First-principles data

According to PBEsol on HSE06 bands + SOC, ordered InSe0.5S0.5 [Cm] has an electron mobility at 300 K (mean over directions) of 159.9 cm²/(V s) and a hole mobility at 300 K (mean over directions) of 105.4 cm²/(V s).
According to PBEsol on HSE06 bands + SOC, rutile germanium dioxide [P42/mnm] has an electron mobility at 300 K (mean over directions) of 430.3 cm²/(V s), an electron mobility at 300 K (in the basal plane) of 378.5 cm²/(V s), an electron mobility at 300 K (along c) of 534.1 cm²/(V s), an electron mobility at 300 K (along the stress) of 534.1 cm²/(V s) and an electron mobility at 300 K (across the stress, on average) of 378.5 cm²/(V s).
According to PBEsol on HSE06 bands + SOC, ordered Cd0.5Zn0.5S [P3m1] ((0001)-plane biaxial strain: +2%) has an electron mobility at 300 K (mean over directions) of 335.6 cm²/(V s), an electron mobility at 300 K (in the strained plane, on average) of 328.7 cm²/(V s), an electron mobility at 300 K (normal to the strained plane) of 349.3 cm²/(V s), a hole mobility at 300 K (mean over directions) of 21.82 cm²/(V s), a hole mobility at 300 K (in the strained plane, on average) of 23.94 cm²/(V s) and a hole mobility at 300 K (normal to the strained plane) of 17.58 cm²/(V s).
According to PBEsol on HSE06 bands + SOC, BeO (beryllium oxide) [P42/mnm] ((110)-plane biaxial strain: +1%) has an electron mobility at 300 K (mean over directions) of 432.0 cm²/(V s), an electron mobility at 300 K (in the strained plane, on average) of 445.2 cm²/(V s) and an electron mobility at 300 K (normal to the strained plane) of 405.6 cm²/(V s).
At the PBEsol on HSE06 bands + SOC level, zinc-blende Si0.5Ge0.5 shows an electron mobility at 300 K (mean over directions) of 938.5 cm²/(V s) and a hole mobility at 300 K (mean over directions) of 1412 cm²/(V s).
At the PBEsol on HSE06 bands + SOC level, GaAlB2N4 [Amm2] shows an electron mobility at 300 K (mean over directions) of 287.2 cm²/(V s) and a hole mobility at 300 K (mean over directions) of 151.5 cm²/(V s).
At the PBEsol on HSE06 bands + SOC level, Al3AsSb2 [P3m1] shows an electron mobility at 300 K (mean over directions) of 2710 cm²/(V s), an electron mobility at 300 K (in the basal plane) of 2938 cm²/(V s), an electron mobility at 300 K (along c) of 2253 cm²/(V s), a hole mobility at 300 K (mean over directions) of 759.4 cm²/(V s), a hole mobility at 300 K (in the basal plane) of 1049 cm²/(V s) and a hole mobility at 300 K (along c) of 180.0 cm²/(V s).
At the PBEsol on HSE06 bands + SOC level, GeS2 (germanium disulfide) [P42/nmc] shows an electron mobility at 300 K (mean over directions) of 295.4 cm²/(V s), an electron mobility at 300 K (in the basal plane) of 287.2 cm²/(V s), an electron mobility at 300 K (along c) of 311.9 cm²/(V s), a hole mobility at 300 K (mean over directions) of 10.29 cm²/(V s), a hole mobility at 300 K (in the basal plane) of 15.38 cm²/(V s) and a hole mobility at 300 K (along c) of 0.105 cm²/(V s).
At the PBEsol on HSE06 bands + SOC level, B4P2AsSb [Amm2] (at a pressure of 2.5 GPa) (remark: doubtful) shows an electron mobility at 300 K (mean over directions) of 775.1 cm²/(V s) and a hole mobility at 300 K (mean over directions) of 2474 cm²/(V s).
According to PBEsol on HSE06 bands + SOC, RbInS2 [R-3m] has an electron mobility at 300 K (mean over directions) of 166.8 cm²/(V s), an electron mobility at 300 K (in the basal plane) of 179.5 cm²/(V s) and an electron mobility at 300 K (along c) of 141.4 cm²/(V s).
According to PBEsol on HSE06 bands + SOC, AlBN2 [Pc] (+0.5% uniaxial strain along [001]) has an electron mobility at 300 K (mean over directions) of 230.7 cm²/(V s), an electron mobility at 300 K (along the stress) of 303.1 cm²/(V s) and an electron mobility at 300 K (across the stress, on average) of 194.5 cm²/(V s).
According to PBEsol on HSE06 bands + SOC, ordered Mg0.5Zn0.5O [P-4m2] has an electron mobility at 300 K (mean over directions) of 217.4 cm²/(V s), an electron mobility at 300 K (in the basal plane) of 218.1 cm²/(V s), an electron mobility at 300 K (along c) of 215.8 cm²/(V s), an electron mobility at 300 K (along the stress) of 215.8 cm²/(V s) and an electron mobility at 300 K (across the stress, on average) of 218.1 cm²/(V s).
At the PBEsol on HSE06 bands + SOC level, LiTaPtCd [F-43m] shows an electron mobility at 300 K (mean over directions) of 31.00 cm²/(V s) and a hole mobility at 300 K (mean over directions) of 332.3 cm²/(V s).
At the PBEsol on HSE06 bands + SOC level, ordered Sc0.75Ga0.25N [I4/mmm] (at a pressure of 5 GPa) shows an electron mobility at 300 K (mean over directions) of 339.0 cm²/(V s), an electron mobility at 300 K (in the basal plane) of 453.9 cm²/(V s), an electron mobility at 300 K (along c) of 109.2 cm²/(V s), a hole mobility at 300 K (mean over directions) of 173.1 cm²/(V s), a hole mobility at 300 K (in the basal plane) of 189.1 cm²/(V s) and a hole mobility at 300 K (along c) of 141.1 cm²/(V s).
According to PBEsol on HSE06 bands + SOC, ScInGaN3 [P3m1] (uniaxial [0001] strain of +0.75%) has an electron mobility at 300 K (mean over directions) of 286.3 cm²/(V s), an electron mobility at 300 K (along the stress) of 316.1 cm²/(V s), an electron mobility at 300 K (across the stress, on average) of 271.4 cm²/(V s), a hole mobility at 300 K (mean over directions) of 64.49 cm²/(V s), a hole mobility at 300 K (along the stress) of 64.50 cm²/(V s) and a hole mobility at 300 K (across the stress, on average) of 64.49 cm²/(V s).
According to PBEsol on HSE06 bands + SOC, TiSi3C4 [P3m1] (+1.6% uniaxial strain along [1-100]) (remark: doubtful) has an electron mobility at 300 K (mean over directions) of 135.8 cm²/(V s), an electron mobility at 300 K (along the stress) of 201.7 cm²/(V s) and an electron mobility at 300 K (across the stress, on average) of 102.9 cm²/(V s).
At the PBEsol on HSE06 bands + SOC level, ZnTe [P6422] shows an electron mobility at 300 K (mean over directions) of 1815 cm²/(V s), an electron mobility at 300 K (in the basal plane) of 1634 cm²/(V s), an electron mobility at 300 K (along c) of 2175 cm²/(V s), an electron mobility at 300 K (along the stress) of 1634 cm²/(V s), an electron mobility at 300 K (across the stress, on average) of 1905 cm²/(V s) and a hole mobility at 300 K (mean over directions) of 164.1 cm²/(V s). When ZnTe (F-43m) is measured, the electron mobility is 0.033 m²/(V s) (298 K) and the hole mobility is 100 cm²/(V s) (298 K). When ZnTe (phase not stated) is measured, the electron mobility is 340 cm²/(V s) (298 K, measured on illuminated samples). When ZnTe (sphalerite, F-43m) is measured, the electron mobility is 340 cm²/(V s) (298 K).
At the PBEsol on HSE06 bands + SOC level, ordered Cd0.25Zn0.75O [Amm2] shows an electron mobility at 300 K (mean over directions) of 329.4 cm²/(V s).
At the PBEsol on HSE06 bands + SOC level, SnSi2 [I41/amd] ((110)-plane biaxial strain: -0.8%) (remark: doubtful) shows an electron mobility at 300 K (mean over directions) of 1399 cm²/(V s) and an electron mobility at 300 K (in the strained plane, on average) of 1235 cm²/(V s).
At the PBEsol on HSE06 bands + SOC level, TeO3 (tellurium trioxide) [R-3c] shows an electron mobility at 300 K (mean over directions) of 101.8 cm²/(V s), an electron mobility at 300 K (in the basal plane) of 91.77 cm²/(V s), an electron mobility at 300 K (along c) of 121.9 cm²/(V s), an electron mobility at 300 K (along the stress) of 121.9 cm²/(V s) and an electron mobility at 300 K (across the stress, on average) of 91.77 cm²/(V s).
According to PBEsol on HSE06 bands + SOC, MgSnSe2 [P-3m1] has an electron mobility at 300 K (mean over directions) of 79.44 cm²/(V s), an electron mobility at 300 K (in the basal plane) of 53.73 cm²/(V s), an electron mobility at 300 K (along c) of 130.8 cm²/(V s), a hole mobility at 300 K (mean over directions) of 114.8 cm²/(V s), a hole mobility at 300 K (in the basal plane) of 69.14 cm²/(V s) and a hole mobility at 300 K (along c) of 206.2 cm²/(V s).
According to PBEsol on HSE06 bands + SOC, ordered AlP0.5As0.5 [R3m] ((0001)-plane biaxial strain: +0.75%) has an electron mobility at 300 K (mean over directions) of 456.1 cm²/(V s), an electron mobility at 300 K (in the strained plane, on average) of 474.5 cm²/(V s) and an electron mobility at 300 K (normal to the strained plane) of 419.3 cm²/(V s).
At the PBEsol on HSE06 bands + SOC level, YWN3 [Pm] (+1.2% biaxial strain in the (001) plane) shows an electron mobility at 300 K (mean over directions) of 86.98 cm²/(V s), an electron mobility at 300 K (in the strained plane, on average) of 115.2 cm²/(V s), an electron mobility at 300 K (normal to the strained plane) of 30.49 cm²/(V s), a hole mobility at 300 K (mean over directions) of 61.66 cm²/(V s), a hole mobility at 300 K (in the strained plane, on average) of 78.84 cm²/(V s) and a hole mobility at 300 K (normal to the strained plane) of 27.31 cm²/(V s).
According to PBEsol on HSE06 bands + SOC, 3R-molybdenum diselenide [R3m] (uniaxial [11-20] strain of +0.75%) has an electron mobility at 300 K (mean over directions) of 122.1 cm²/(V s), an electron mobility at 300 K (along the stress) of 116.4 cm²/(V s), an electron mobility at 300 K (across the stress, on average) of 125.0 cm²/(V s), a hole mobility at 300 K (mean over directions) of 193.6 cm²/(V s) and a hole mobility at 300 K (along the stress) of 243.6 cm²/(V s). In experiments on MoSe2 (P63/mmc), the electron mobility is 15 cm²/(V s) (298 K, n-type).
At the PBEsol on HSE06 bands + SOC level, AlN [Fm-3m] (-1.6% uniaxial strain along [111]) shows an electron mobility at 300 K (mean over directions) of 637.3 cm²/(V s), an electron mobility at 300 K (along the stress) of 414.3 cm²/(V s), an electron mobility at 300 K (across the stress, on average) of 748.8 cm²/(V s), a hole mobility at 300 K (mean over directions) of 175.5 cm²/(V s), a hole mobility at 300 K (along the stress) of 401.5 cm²/(V s) and a hole mobility at 300 K (across the stress, on average) of 62.52 cm²/(V s). When unstrained AlN (P63mc) is measured, the electron mobility is 425 cm²/(V s). When unstrained AlN (wurtzite, P63mc) is measured, the hole mobility is 14 cm²/(V s) (300 K, intrinsic).
According to PBEsol on HSE06 bands + SOC, AlB2N3 [I-4m2] (at a pressure of 1.5 GPa) has an electron mobility at 300 K (mean over directions) of 585.5 cm²/(V s), an electron mobility at 300 K (in the basal plane) of 536.2 cm²/(V s), an electron mobility at 300 K (along c) of 684.0 cm²/(V s), a hole mobility at 300 K (mean over directions) of 87.45 cm²/(V s), a hole mobility at 300 K (in the basal plane) of 93.71 cm²/(V s) and a hole mobility at 300 K (along c) of 74.92 cm²/(V s).
According to PBEsol on HSE06 bands + SOC, AuSiAs [R3m] has an electron mobility at 300 K (mean over directions) of 3209 cm²/(V s), an electron mobility at 300 K (in the basal plane) of 2628 cm²/(V s), an electron mobility at 300 K (along c) of 4369 cm²/(V s), a hole mobility at 300 K (mean over directions) of 858.2 cm²/(V s), a hole mobility at 300 K (in the basal plane) of 1104 cm²/(V s) and a hole mobility at 300 K (along c) of 366.1 cm²/(V s).
At the PBEsol on HSE06 bands + SOC level, HfS2 [R-3m] (at 1.5 GPa) shows an electron mobility at 300 K (mean over directions) of 63.88 cm²/(V s), an electron mobility at 300 K (in the basal plane) of 72.44 cm²/(V s) and an electron mobility at 300 K (along c) of 46.77 cm²/(V s).
According to PBEsol on HSE06 bands + SOC, CaAl2C2 [P-3m1] has an electron mobility at 300 K (mean over directions) of 199.9 cm²/(V s), an electron mobility at 300 K (in the basal plane) of 264.8 cm²/(V s), an electron mobility at 300 K (along c) of 70.02 cm²/(V s), an electron mobility at 300 K (in the strained plane, on average) of 264.8 cm²/(V s), an electron mobility at 300 K (normal to the strained plane) of 70.02 cm²/(V s) and a hole mobility at 300 K (mean over directions) of 80.29 cm²/(V s).
At the PBEsol on HSE06 bands + SOC level, N (nitrogen) [Immm] (at a pressure of 3 GPa) shows an electron mobility at 300 K (mean over directions) of 42.32 cm²/(V s).
According to PBEsol on HSE06 bands + SOC, ordered Ga0.5Al0.5N [P4/mmm] ((100)-plane biaxial strain: +1%) has an electron mobility at 300 K (mean over directions) of 959.0 cm²/(V s), an electron mobility at 300 K (in the strained plane, on average) of 996.8 cm²/(V s) and an electron mobility at 300 K (normal to the strained plane) of 883.3 cm²/(V s). In experiments on Ga0.5Al0.5N (alloy, P63mc), the electron mobility is 33.6 cm²/(V s) (film, doped, 1.4e+18 carriers per cm³, 295 K, Hall mobility, van der Pauw Hall effect).
At the PBEsol on HSE06 bands + SOC level, Zn3SSe2 [I-4m2] ((001)-plane biaxial strain: +1.6%) shows an electron mobility at 300 K (mean over directions) of 580.8 cm²/(V s), an electron mobility at 300 K (in the strained plane, on average) of 584.3 cm²/(V s), an electron mobility at 300 K (normal to the strained plane) of 573.8 cm²/(V s), a hole mobility at 300 K (mean over directions) of 58.22 cm²/(V s), a hole mobility at 300 K (in the strained plane, on average) of 56.50 cm²/(V s) and a hole mobility at 300 K (normal to the strained plane) of 61.65 cm²/(V s).